Computed values

| Formula | Symmetry | Theory | Result | lab value |
|---|---|---|---|---|
| tetragonal AlIn₄Ag₃La₂ | P4̄m2, No. 115 | r2SCAN | wavelength of the dip in R(λ) 420 nm; reflectivity at the dip wavelength 48 % | - |
| triclinic NpRb₂Cl₈ | P1̄, No. 2 | r²SCAN+rVV10 | effective hole mass along a direction 12° from the a axis 33 m_0 | - |
| rhombohedral AcCe₃K₄Se₈ | R3̄m, No. 166 | r²SCAN+rVV10 | saturation magnetisation μ_0M_s 0.023 T | - |
| tetragonal InZn₃Ba₂Ge₄ | P4̄m2, No. 115 | r2SCAN | L* value 78; a* value 1; color parameter b* -4; chroma (C*_ab) 4 | - |
| orthorhombic ordered Hf₀.₁₂₅Zr₀.₆₂₅Ti₀.₂₅ | Immm, No. 71 | r2SCAN | volume per atom 22 Å³ per atom | - |
| C18H14I2N2O2 | P-1 | r²SCAN+rVV10 | average C Bader charge 0.15 e; average H Bader charge 0.15 e; average O Bader charge -1.24 e; average N Bader charge -1.33 e; average I Bader charge 0.12 e | - |
| triclinic C₁₀H₁₄MnN₈O₂ | P1̄, No. 2 | r²SCAN+rVV10 | volume per atom 10 Å³ per atom | volume = 10.47 Å³/atom (123 K, diffraction) |
| Ba2BePuS5 | Cmc21 | r²SCAN+rVV10 shifted to the HSE06 gap | refractive index in the long-wavelength limit 2.42; optical permittivity ε_opt 5.85; index of refraction at 589 nm 2.54; zero-frequency electronic birefringence Δn(0) 0.219; birefringence Δn at 589 nm 0.237; E_onset (direct absorption, α = 1/μm) 1.70 eV | - |
| tetragonal AlGa₁₀ZnHf₄ | P4mm, No. 99 | r2SCAN | bare intraband plasma frequency ħω_p 4.63 eV; minimum principal-axis bare plasma energy ħω_p,min 3.23 eV; lowest bulk plasmon energy 15.28 eV; opaque-surface solar absorptance α_sol 40 %; T_vis of a 10 nm film 12 %; hyperbolic spectral bandwidth Δ(ħω) 0.00 eV | - |
| rhombohedral In₇Ag₂Sr₃ | R3̄m, No. 166 | r2SCAN | V_zz(Ag) -2.78 ×10²¹ V/m²; EFG asymmetry parameter η at the Ag site 0.00 | - |
| tetragonal Rh₅MgY₄ | P4/mmm, No. 123 | r2SCAN | intraband plasma frequency 4.23 eV; rms electron group velocity at E_F 6.39 ×10⁵ m/s; ρ_0 × λ 19.0 ×10⁻¹⁶ Ω m²; minimum plasma energy ħω_p 4.03 eV; highest plasma frequency ω_p in any direction 4.60 eV; electrical resistivity times electron mean free path (ρ·λ) for transport along the best axis 17.5 ×10⁻¹⁶ Ω m² | - |
| triclinic C₄H₁₀BClN₂O | P1̄, No. 2 | r²SCAN+rVV10 | modulus of rigidity (G) 6.9 GPa; tensile modulus 17.4 GPa; Poisson's ratio ν 0.26; density 1.37 g/cm³; bulk modulus (K) 10.5 GPa; universal anisotropy factor A_U 3.3 | - |
| tetragonal In₂TiMg | P4/mmm, No. 123 | r2SCAN | interband imaginary permittivity ε″ at 3 eV 21; interband imaginary permittivity ε″ at 5 eV 9.2 | - |
| hexagonal Ti₄CuN₂S | P6̄m2, No. 187 | r2SCAN | Cu 3d projected DOS at the Fermi level (states/eV per Cu atom) 0.21; Ti 3d projected DOS at the Fermi level (states/eV per Ti atom) 0.96; N 2p projected DOS at the Fermi level (states/eV per N atom) 0.089; S 3p projected DOS at the Fermi level (states/eV per S atom) 0.076 | - |
| hexagonal TiThSi₃ | P6₃/mmc, No. 194 | r2SCAN | Si 3p electron count per atom (filled states) 2.8; occupied Si 3p band center relative to the Fermi level -3.40 eV | - |
| tetragonal Ni₂USi₂ | I4/mmm, No. 139 | r2SCAN | bare intraband plasma frequency ħω_p 3.34 eV; minimum principal-axis bare plasma energy ħω_p,min 2.49 eV; lowest bulk plasmon energy 17.44 eV; −ε′/ε″ (633 nm) 0.09; opaque-surface solar absorptance α_sol 46 %; T_vis of a 10 nm film 32 % | - |
| Sr2RhIrO6 | C2/m | HSE06 | calculated bandgap 0.9 eV | - |
| monoclinic CeCs₂I₄Cl₂ | C2/m, No. 12 | r²SCAN+rVV10 | calculated bandgap 1.0 eV | - |
| orthorhombic MnVTi | Imma, No. 74 | r2SCAN | Ti 3d projected DOS at the Fermi level (states/eV per Ti atom) 0.40; V 3d projected DOS at the Fermi level (states/eV per V atom) 0.42; Mn 3d projected DOS at the Fermi level (states/eV per Mn atom) 0.22 | - |
| orthorhombic Zn₂NiSr₃ | Pnma, No. 62 | r2SCAN | mean Bader atomic volume of strontium 24.7 Å³; mean Bader atomic volume of nickel 27.3 Å³; mean Bader atomic volume of zinc 39.0 Å³ | - |
| LiNbO3-type ULiO₃ | - | r²SCAN+U shifted to the HSE06 gap | E_onset (direct absorption, α = 1/μm) 4.08 eV; calculated blueshift of the absorption onset from the bandgap 0.36 eV; E_onset (direct absorption, α = 10/μm) 5.17 eV; coefficient of direct absorption for 589 nm light 0.00 per μm; ideal PCE at 0.5 μm absorber thickness (direct transitions only) 0.1 % | - |
| La3ScAg4 | P4/mmm | r2SCAN | B_0 60 GPa | - |
| tetragonal Al₅Ru₄Co | P4/mmm, No. 123 | r2SCAN | volume dependence of the magnetic moment, ∂ln m/∂ln V 6.62; bulk modulus (K) 207 GPa | - |
| Sc3RuAl3Ge2 | P-62m | r2SCAN | volume per atom 17 Å³ per atom | - |